[DFT-PBE] W, +2% equibiaxial strain in (001): calculated bandgap energy = 0.00 eV; vs measured: unstrained W (Im-3m): band gap = 0 eV (a metal, no gap)
[DFT-PBE] Pt3Ni3GeSi2 (I-4m2), +1.5% equibiaxial strain in (001): V/N = 14.9 A^3/atom